Calculated properties

WTi2VSi4 in Pmm2, -1.5% biaxial strain in the (001) plane | PBE | cell volume per atom 14.3 Å³/atom
tetragonal WSi2 in I4/mmm, +2% biaxial strain in the (001) plane, other dimensions held | PBE | mean nearest-neighbor separation 2.608 angstrom | shortest W nearest-neighbour distance 2.636 angstrom | longest W–X distance (X = first-shell neighbor) 2.665 angstrom
ordered AlP0.5As0.5 in P3m1, +3% isotropic strain within the (0001) plane | PBEsol | cell volume per atom 22.6 Å³/atom
AgAsH4O4 in P2/m | PBE+D3(BJ) | cell volume per atom 10.0 Å³/atom
CuF in Fm-3m | LDA | cell volume per atom 10.7 Å³/atom
HfN2Nb in P2/m | r2SCAN | near-Fermi-level density of states (DOS, window half-width ≈ 0.4 eV) 0.423 states/eV per atom | relative energy vs. C2/m ordering 79.05 meV per atom
Mg4Sb2Se in P4/mmm | PBEsol | ΔEf -0.34 eV/atom
Nb2S3Se, sheet, on the lattice of Mo2S3Se | PBE (remark: doubtful) | work function 5.90 eV
Mg2SnSiO6 in R3, +0.75% biaxial strain in the (10-10) plane | rigid-ion Morse (force field) | cell volume per atom 10.4 Å³/atom
SrTa2V2O11 in R-3m | r2SCAN | maximum site-projected spin moment 0.000 μB
Mo2S4SeSnTe, two-dimensional structure | PBEsol | near-Fermi-level density of states (DOS, window half-width ≈ 0.2 eV) 0.240 states/eV per atom
ordered Ga1.5Al0.5O3 in Cm | MACE-MPA-0+D3(BJ) (machine-learned potential) | cell volume per atom 10.3 Å³/atom
NNbO in I41md, -1% [110] uniaxial strain | PET-OMat-S (machine-learned potential) | cell volume per atom 13.7 Å³/atom [experiment: unstrained NNbO (P21/c): volume = 10.65 Å³/atom (diffraction)]
TaNb5Mo6Al4 in C2, -1.2% biaxial strain in the (001) plane | r2SCAN | E_strain 6.773 meV per atom | avg. in-plane stress (+ = tension) -5.377 GPa
SiGe in P-3m1, on the lattice of SiSn | HSE06 | theoretical Eg 0.00 eV [experiment: Si0.5Ge0.5 (alloy, amorphous): optical gap = 1.45 eV (film, hydrogenated a-Si,Ge:H, about 50 at.% Ge, glow discharge, Tauc plot)]
AlInPSb in R3m | PBEsol (remark: without LO-TO splitting) | top zone-centre optical mode 410 1/cm
InP in I4/mcm | PBEsol | cell volume per atom 20.1 Å³/atom [experiment: InP (F-43m): volume = 25.03 Å³/atom (diffraction)]
ordered Ge0.75Si0.25 in P-3m1, +2% isotropic strain within the (11-20) plane | r2SCAN | cell volume per atom 22.8 Å³/atom
O3PbZr in Pnma | PBEsol | a-axis length 5.830 angstrom | unit cell dimension b 8.224 angstrom | c 5.811 angstrom | density 8.257 g/cm^3 | mean nearest-neighbor separation 2.186 angstrom [experiment: O3PbZr (Pbam): density = 8.3 g/cm³]
ordered TiGe0.5Si1.5 in P2/c, -1% isotropic strain within the (001) plane | PBEsol | theoretical Eg 0.00 eV
C2Ge2Si3Sn in Pm | rSCAN | near-Fermi-level density of states (DOS, window half-width ≈ 0.2 eV) 0.034 states/eV per atom
Cu2Ga2Pt in R3m, at the lattice parameters of PtCu2Al2 | PBE | mean nearest-neighbor separation 2.597 angstrom | average distance from the Ga site to its 12 nearest neighbors 2.715 angstrom
NaRb3H4 in C2 | PET-MAD-S 1.6 (machine-learned potential) | Voigt–Reuss–Hill shear modulus 9.75 GPa | Young's modulus (Voigt–Reuss–Hill average) 23.59 GPa | maximum zone-centre vibrational frequency of the computational cell 798.9 1/cm | relative energy vs. Pmmm ordering -9.674 meV per atom | polycrystalline Poisson's ratio ν (Hill average) 0.210 | vL (polycrystal) 3.245 km/s
BrGaS in Pmmn, -1.2% [010] uniaxial strain | revPBE+D3 | cell volume per atom 23.2 Å³/atom